Simulation summary

Compound; Space group; Method; Plasma energy ħω_p [eV]; v_F,rms [×10⁶ m/s]; sum of the spin-up and spin-down DOS at the Fermi energy [per eV per atom]; λ; Electron–phonon transport coupling constant λ_tr; λ_tr-weighted median phonon energy [meV]; lab value
BaAg2; No. 191; DFT-r2SCAN; 4.1; 0.75; 0.34; 0.21; 0.20; 7.7; -
platinum silicide (PtSi); No. 63; PBEsol + SOC; 3.0; 0.55; 0.18; 0.20; 0.20; 11; PtSi (Pnma): plasma energy 3.69 eV (film, IR ellipsometry)